First-principles data

[r²SCAN] Ba-Au-Al compound BaAu3Al in Immm, #71: Drude plasma frequency = 3.88 eV, rms electron group velocity at EF = 6.14 ×10⁵ m/s, ρ0λ product = 22.0 ×10⁻¹⁶ Ω m², minimum plasma energy ħω_p = 3.32 eV, ħω_p (max) = 4.29 eV, ρλ along the most favorable axis = 18.5 ×10⁻¹⁶ Ω m²
[r²SCAN] Sr2MgZn2Sn2(PO4)4 in P1, #1: me* at 6° from [1−10] = 0.27 m_e, me* at 14° from [110] = 3.1 m_e, effective mass of electrons at an angle of 2° to the normal of the ab plane = 16 m_e
[r2SCAN+rVV10 shifted to the HSE06 gap] C16H17ClO4 in P-1: n(589 nm) at 27° from the a axis = 1.57, principal refractive index at 589 nm (axis inclined 45° to c) = 1.79, index of refraction at 589 nm for light polarized almost perpendicular to the ac-plane = 1.90
[HSE] KNaTlF5 in C2/c: calculated minimum direct band gap = 5.26 eV, calculated SOC-corrected band gap = 5.14 eV, calculated minimum vertical band gap in the presence of SOC = 5.23 eV
[r²SCAN] Hf-Ir-Al compound Hf6IrAl2 in P-62m, #189: Vzz at the Al nucleus = 3.28 ×10²¹ V/m², ηQ(Al) = 0.00, size of the Al NMR quadrupolar coupling CQ = 11.6 MHz, highest Al NQR frequency = 3.48 MHz
[r2SCAN+rVV10] Tl2PbCeSe4 in P2/m: number of electrons in occupied 6s states per Tl atom = 1.9, mean energy of the filled thallium 6s states measured from the valence band edge = -4.69 eV, number of electrons in occupied 6p states per Tl atom = 1.0, number of electrons in occupied 6s states per Pb atom = 1.9, mean energy of the filled lead 6s states measured from the valence band edge = -7.12 eV, number of electrons in occupied 6p states per Pb atom = 1.6
[HSE] La2Co2Si in R-3m: calculated band gap = 0.00 eV
[r2SCAN+rVV10] La6Si2AsI3 in C2/m, #12: D(EF) = 0.47 per eV per atom
[r²SCAN] lanthanum yttrium scandium sulfide La2YScS4 in P2/m, #10: volume-specific absorption cross-section σ_abs/V of a small sphere in H₂O (400–700 nm) = 51 μm²/μm³, volume-specific absorption cross-section σ_abs/V of a small sphere in H₂O (700–1350 nm) = 6.1 μm²/μm³
[r²SCAN] Hf-Ti-Rh compound Hf5TiRh4 in P4/mmm, #123: DOS(EF) (with SOC) = 0.63 per eV per atom, binding energy per atom relative to free atoms (SOC included) = 6.31 eV per atom
[r²SCAN] Mo2Pd3Pt2 in C2/m: Bader volume averaged over Mo sites = 13.2 Å3, Bader volume averaged over Pd sites = 14.8 Å3, Bader volume averaged over Pt sites = 17.3 Å3
[HSE] Sr2LaInSe5 in Cmc21: calculated minimum direct band gap = 2.14 eV, calculated SOC-corrected band gap = 2.05 eV
[r²SCAN] RuRhP in F-43m: imaginary dielectric function ε2 (interband only) at 0.5 eV = 69, imaginary dielectric function ε2 (interband only) at 0.75 eV = 36, imaginary dielectric function ε2 (interband only) at 1 eV = 19, imaginary dielectric function ε2 (interband only) at 1.25 eV = 12, imaginary dielectric function ε2 (interband only) at 1.5 eV = 6.5, imaginary dielectric function ε2 (interband only) at 2 eV = 11
[r²SCAN] Sc-Pt-In compound Sc2Pt3In5 in Cmc2_1, #36: nearest-neighbour Pt–In distance = 2.64 Å, nearest-neighbour Sc–Pt distance = 2.81 Å
[HSE] lithium copper indium selenide LiCuIn2Se4 in I-4, #82: calculated band gap = 1.56 eV [experimental value: LiCuIn2Se4 (alloy, I-42d): band gap = 1.5 eV]
[r2SCAN+rVV10] YbBrCl2 in C2/m, #12: calculated minimum direct band gap = 0.57 eV, calculated SOC-corrected band gap = 0.36 eV
[r2SCAN+rVV10] Zr(IO3)4 in P4/n, #85: number of electrons in occupied 4d states per Zr atom = 1.7, mean energy of the filled zirconium 4d states measured from the valence band edge = -3.63 eV, number of electrons in occupied 5p states per I atom = 2.2, mean energy of the filled iodine 5p states measured from the valence band edge = -4.97 eV, number of electrons in occupied 2p states per O atom = 4.9, mean energy of the filled oxygen 2p states measured from the valence band edge = -2.25 eV
[r²SCAN] Hf3Ti2Al3 in P63/mcm: Vzz at the Hf nucleus = 8.94 ×10²¹ V/m², ηQ(Hf) = 0.99, size of the Hf NMR quadrupolar coupling CQ = 729 MHz, highest Hf NQR frequency = 140 MHz, Vzz at the Ti nucleus = -1.97 ×10²¹ V/m², ηQ(Ti) = 0.00
[r²SCAN] Fe-Ni-Ga compound FeNi2Ga3 in P4/mmm, #123: nearest-neighbour Ni–Ga distance = 2.49 Å, nearest-neighbour Fe–Ga distance = 2.59 Å
[r2SCAN+U] francium cobalt oxide FrCo3O6 in C2/m, #12: volume per atom = 14.8 Å3/atom
[r2SCAN+rVV10] C10H16ClCuN4S2 in C2/c, #15: hole effective mass at 6 degrees from the crystallographic c direction = 17 m_e, hole mass along the b-axis = 32 m_e
[r²SCAN] WMoNi4 in Pmmm: D(EF) = 0.63 per eV per atom
[r2SCAN+rVV10] barium niobium phosphide Ba3NbP4 in Pnma, #62: Vzz at the Nb nucleus = 5.66 ×10²¹ V/m², ηQ(Nb) = 0.64, size of the Nb NMR quadrupolar coupling CQ = 43.8 MHz, highest Nb NQR frequency = 7.06 MHz
[r2SCAN+U] BaMn(PO4)ClF in P21/c: magnetic moment per atom = 0.00 Bohr magnetons per atom